First-principles data

r2SCAN+D3(BJ) predicts that Cu2 I6 Te1 [No. 148] (remark: doubtful) has an average electron effective mass of 0.49 m₀. LDA predicts that C54 TiSi2 [Fddd] (+2.4% uniaxial strain along [100], other dimensions held) has a calculated VBM–CBM gap of 0.0 eV. Experimentally, unstrained TiSi2 (Fddd) has a band gap of 0 eV (a metal, no gap).